DFT results

| Formula | Space group | experiment | Functional | Net moment [μB per atom] |
|---|---|---|---|---|
| MnFe3N | P4/mmm | - | r²SCAN | 0.94 |
| MgKBr3 | Pnma | - | PBE | 0.00 |
| Cs2SiF6 | P-3m1 | - | r²SCAN | 0.00 |
| GdScGe | Pnma | GdScGe (I4/mmm): saturation moment per atom 2.467 μB (magnetization at 70 kOe) | r²SCAN | 2.98 |
| PtSi2As2 | P21 | - | r²SCAN+rVV10 | 0.00 |
| WSc6Ge | Amm2 | - | r²SCAN | 0.00 |
| Sr2Mn2NiAs3 | P63/mmc | - | r²SCAN | 0.00 |
| BeOsV2 | Ama2 | - | r²SCAN | 0.00 |
| Ti3Fe4NiO12 | P1 | - | r²SCAN+U | 0.50 |
| Sn2FeS5 | C2221 | - | r²SCAN | 0.00 |
| TaNSe | P213 | - | r²SCANh | 0.00 |
| Sc3AsSe3 | Pm-3m | - | r²SCAN | 0.00 |